Simulation summary

At the r2SCAN level, BaCuAg in Pmma, orthorhombic shows a volume of 27.3 Å³ per atom.

According to r2SCAN+rVV10, Na7P5O16 in C2/c, monoclinic has a volume of 14.0 Å³ per atom.

At the r2SCAN level, Ni2B in I4/mcm, tetragonal shows a volume of 8.5 Å³ per atom. Experiment gives it a volume of 8.82 Å³/atom (diffraction).

According to r2SCAN, Zn4N2Te in R3 has a volume of 21.0 Å³ per atom.

At the r2SCAN level, Ni2ZnGe2 in P-3m1, trigonal shows a volume of 13.7 Å³ per atom.

According to r2SCAN, BaPt3Al2 in P6/mmm, hexagonal has a volume of 19.0 Å³ per atom.

At the r2SCAN level, SrMgSbAs in P4/nmm, tetragonal shows a volume of 27.3 Å³ per atom.

At the r2SCAN level, Sr2Ag3Sb in P-6m2 shows a volume of 27.7 Å³ per atom.

According to r2SCAN+rVV10, Cs3SbO4 in I-43m, cubic has a volume of 24.9 Å³ per atom.

At the r2SCAN level, Ca2AlVO6 in C2/m, monoclinic shows a volume of 10.3 Å³ per atom.

At the r2SCAN+rVV10 level, MgBeSe2 in I-42d, tetragonal shows a volume of 21.1 Å³ per atom.

According to r2SCAN+rVV10, CsCd4As3 in P4/mmm has a volume of 27.3 Å³ per atom. In experiments on it, the volume is 27.29 Å³/atom (200 K, diffraction).

At the HSE06 level, jeppeite (K2Ti6O13) shows a volume of 12.6 Å³ per atom. Experiment gives it a volume of 12.73 Å³/atom (diffraction).

At the r2SCAN level, HfZr2N3 in Immm, orthorhombic shows a volume of 11.9 Å³ per atom.

At the r2SCAN level, CrB-type YGe shows a volume of 22.8 Å³ per atom.

At the r2SCAN+rVV10 level, CaAl2Te4 in R-3m, rhombohedral shows a volume of 32.9 Å³ per atom.